First-principles data

Crystal, Space group, Case, measured, Method, Remark, Highest spin moment of any atom [μ_B]
trigonal RbFeO6I (11-20), "P312, no. 149", 10.1 Å thin film, -, rMS-RPBEl, -, 3.204
triclinic CuSiF6, "P-1, no. 2", -, -, r2SCAN, -, 0.826
tetragonal Cu2ZnO4, "I41/amd, no. 141", -, -, r2SCAN+D3(BJ), not the ground state, 1.032
PtNiAl2, -, "(110) surface slab, approx. thickness 8 Å, Fe instead of the outermost Al", -, HSEsol, -, 3.608
orthorhombic CaV2O5, "Pmmn, no. 59", "Gd substituting for vanadium, 1 in every 8 substituted", -, HSE06, doubtful, 6.843
zircon-type GdCrO4 (110), -, 7.6 Å thin film, -, HSE12s, -, 6.970
weberite-type Na2NiGaF7, -, -, -, WC, not the ground state, 1.668
rhombohedral Sr4HfO6, "R-3c, no. 167", "neutral H interstitial, 44-atom simulation cell", -, PBEsol, -, 0.037
orthorhombic CsRbHgSn, "Amm2, no. 38", "neutral vacancy on the Cs sublattice, 32-atom simulation cell", -, r2SCAN50, -, 0.254
KNaSmTaO5, P4/nmm, -, -, HSE06, -, 5.002
HNiOCl, P63mc, -, -, HSE06, -, 1.727
rhombohedral RuTlF6 (11-20), "R-3m, no. 166", 7.7 Å thin film, -, r2SCAN, -, 2.170
RuIrCo, I4mm, "In substituting for Ru, 1 in 9", -, HSE06, -, 2.276
rhombohedral Tl2MnSnBr6, "R-3, no. 148", -, -, MS0, -, 4.519
rhombohedral Ba2OsBiO6, "R-3, no. 148", -, -, r2SCAN, not the ground state, 1.629
cubic Pd8Al15Co, "F-43m, no. 216", -, -, r2SCAN, -, 2.042
rhombohedral Fe3Se4, "R-3, no. 148", -, "Fe3Se4 (C2/m): ordered moment 2.89 μB (for Fe, on one of the two iron sites, at 4.2 K, by neutron diffraction)", N12, -, 1.361
orthorhombic AgCo2GaF8, "Cmmm, no. 65", -, -, r2SCAN+rVV10, not the ground state, 2.681
Zr3TiO8, P-43m, "Nb substituting for Ti, 1 in 4", -, r2SCAN+D3(BJ), "doubtful: the run may have ended in a false, metastable or unconverged electronic or spin state", 0.495
CrPS3Te, C2/m, "sheet, 2 layers", -, HSE06, -, 2.997
cubic Ba2FeNbO6, "Fm-3m, no. 225", -, -, BLYP, not the ground state, 3.812
triclinic CaMnP2O7, "P-1, no. 2", -, -, HLE17, -, 4.689
cubic SrLaCoH6, "F-43m, no. 216", -, -, r2SCAN-L, doubtful, 1.199
orthorhombic CuGeO3, -, -, -, mBEEF, not the ground state, 0.709